Computed values

Within mBJ, calcium gallium niobium oxide (Ca₂GaNbO₆) [I4/m] (on the lattice of Sr2GaNbO6) is found to have a computed lowest direct bandgap of 4.394 eV.
intermetallic CoAg₄Cu₅ [P3m1] was studied in GGA-PBEsol, where its density of states within about 0.2 eV of the Fermi energy equals 0.455 states/eV per atom, its near-EF spin polarization equals -30.90 % and its largest on-site spin moment equals 1.732 μ_B.
Na₂Se₄SiZn [I4̄2m] was studied in HSE, where its mass per unit volume equals 3.593 g/cm^3, its nearest-neighbor distance averaged over all atoms equals 2.447 angstrom, its lattice constant a equals 5.561 angstrom, its lattice constant c equals 13.61 angstrom and its ⟨dNN⟩ (Zn site, 4-fold coordination) equals 2.515 angstrom.
Within TASK, Cs2PtBi2 [Cmcm] is found to have a computed lowest direct bandgap of 1.247 eV.
Eu2CN2O2 [P-3m1] was studied in GGA-PBEsol, where its density of states within about 0.2 eV of the Fermi energy equals 1.534 states/eV per atom, its near-EF spin polarization equals 100 % and its largest on-site spin moment equals 6.049 μ_B.
intermetallic MnIrNiAl [Pmmm] was studied in r²SCAN (remark: doubtful: it relaxed to a cell whose proportions differ from the given one's by over 8%), where its enthalpy of formation equals -0.6 eV atom⁻¹.
Rb2MgCl2Br2 [I4/mmm] was studied in optPBE-vdW, where its volume per atom equals 31 Å^3/atom.
Within r²SCAN, magnesium iridium zinc oxide (MgIrZn₂O₆) [R3] (at 5 GPa) is found to have a volume strain εV of -2.700 %.
Ba2ZnO3 [Immm] (+2% uniaxial strain along [100]) was studied in GW (G₀W₀@HSE06), where its computed lowest direct bandgap equals 2.254 eV.
CH2Br2 [C2/c] was studied in rVV10, where its computed band-gap energy equals 3.7 eV.
Within GGA-PBEsol, intermetallic FeCoIn [I4mm] is found to have a mass per unit volume of 9.213 g/cm^3, a nearest-neighbor distance averaged over all atoms of 2.519 angstrom, a lattice constant a of 2.997 angstrom, a lattice constant c of 9.215 angstrom and a ⟨dNN⟩ (Fe site, 4-fold coordination) of 2.421 angstrom.
spinel cadmium chromium sulfide [Fd3̄m] was studied in r²SCAN, where its largest on-site spin moment equals 3.040 μ_B. In the lab, it shows an ordered moment of 3 μB (normal cubic spinel, single crystal, for Cr, 2 K, SQUID magnetometry).